DD-RSH-CAM gives orthorhombic Ge5 Si7 (space group Pmm2) a computed maximum bandgap in the neighbourhood of the Fermi energy of 0.948 eV and a computed occupied-unoccupied gap of 0.948 eV.
LDA gives neutral antisite Zr on the Sn sublattice (site 2 of 2) in monoclinic Hf2 S10 Sn2 Zr1 (space group Cm) (30 atoms/cell) a computed maximum bandgap in the neighbourhood of the Fermi energy of 0.318 eV and a computed occupied-unoccupied gap of 0.318 eV.
r²SCAN+rVV10 gives BaBiSe3 (space group P-1) a computed maximum bandgap in the neighbourhood of the Fermi energy of 1.254 eV and a computed occupied-unoccupied gap of 1.254 eV. When BaBiSe3 (orthorhombic BaBiSe3 type, P212121) is measured, the band gap is 0.9 eV (powder, 300 K, diffuse reflectance).
DSH predicts that the neutral S vacancy (site 4 of 4) in trigonal S4 Se6 Sn5 (space group P3m1) (45 atoms/cell) has a computed maximum bandgap in the neighbourhood of the Fermi energy of 1.774 eV and a computed occupied-unoccupied gap of 1.774 eV. Experiment gives undoped SnS0.8Se1.2 (alloy, P-3m1) an optical gap of 1.53 eV (300 K, piezoreflectance).
GGA-PBEsol gives a neutral P vacancy (next to 3 Al and 1 Ga) in GaAl2P3 (space group P63mc) (36-atom cell) (remark: doubtful: the moment doesn't fit the electron count, so bands are partly filled on this k-mesh) a computed maximum bandgap in the neighbourhood of the Fermi energy of 0.882 eV and a computed occupied-unoccupied gap of 0.000 eV.
HSE predicts that Sn at the Ti position (site 2 of 3) in monoclinic O9 Pb2 Sr1 Ti3 (space group Pm) (1/6 substitution) has a computed maximum bandgap in the neighbourhood of the Fermi energy of 3.503 eV and a computed occupied-unoccupied gap of 3.503 eV.
HISS predicts that Te substituting for Se in β-GaSe (space group P63/mmc) (1 in 16) has a computed maximum bandgap in the neighbourhood of the Fermi energy of 2.135 eV and a computed occupied-unoccupied gap of 2.135 eV. In the lab, undoped GaSe (hexagonal, P63/mmc) shows a band gap of 2.09 eV.
LDA predicts that Mg at the Sc position (site 3 of 3) in monoclinic In1 N6 Sc5 (space group P2/m) (1/10 substitution) has a computed maximum bandgap in the neighbourhood of the Fermi energy of 0.815 eV and a computed occupied-unoccupied gap of 0.000 eV.
r²SCANh predicts that As at the Al position in 2H delafossite AgAlO₂ (dopant: As, 5.56%) has a computed maximum bandgap in the neighbourhood of the Fermi energy of 1.727 eV and a computed occupied-unoccupied gap of 1.727 eV. When AgAlO2 (Pna21) is measured, the optical gap is 2.95 eV (at an unstated temperature, on a powder).
HSE predicts that W at the Al position in chalcopyrite AgAlS₂ (1/10 substitution) has a computed maximum bandgap in the neighbourhood of the Fermi energy of 1.468 eV, a computed occupied-unoccupied gap of 1.180 eV, a total magnetic moment per cell of 1 μ_B and a maximum local spin moment of 0.584 μ_B. In the lab, AgAlS2 (I-42d) shows a band gap of 3.19 eV (the energy of the direct band-edge exciton, at 300 K, by thermoreflectance spectroscopy, on a single crystal).
M08-HX predicts that monoclinic Ge1 O5 Sn3 (space group P2₁) has a computed maximum bandgap in the neighbourhood of the Fermi energy of 4.514 eV and a computed occupied-unoccupied gap of 4.514 eV.
GW (G₀W₀@r²SCAN) predicts that monoclinic Ge1 Pt1 S2 Se1 (space group C2/m) has a computed maximum bandgap in the neighbourhood of the Fermi energy of 1.795 eV and a computed occupied-unoccupied gap of 1.795 eV.
evGW0@r²SCAN gives Sb at the Se position (next to 2 Mg and 2 Zn) in monoclinic Mg3 S4 Se2 Zn3 (space group Cm) (1/6 substitution) a computed maximum bandgap in the neighbourhood of the Fermi energy of 1.626 eV and a computed occupied-unoccupied gap of 1.626 eV.
HSE gives Ge substituting for Si in Mg3ZnSi2O8 (space group P-3m1) (1 in 6) a computed maximum bandgap in the neighbourhood of the Fermi energy of 5.785 eV and a computed occupied-unoccupied gap of 5.785 eV.
HSE gives TlSe-type KInS₂ a computed maximum bandgap in the neighbourhood of the Fermi energy of 3.281 eV and a computed occupied-unoccupied gap of 3.281 eV.
HSE predicts that the neutral Cd vacancy in orthorhombic Cd1 Hg1 Te4 Zn2 (space group Amm2) (32 atoms/cell) (remark: doubtful: a hybrid seldom loses a moment, so this one has probably kept a false state from its start) has a computed maximum bandgap in the neighbourhood of the Fermi energy of 1.109 eV, a computed occupied-unoccupied gap of 0.000 eV, a total magnetic moment per cell of 0.000 μ_B and a maximum local spin moment of 0.000 μ_B.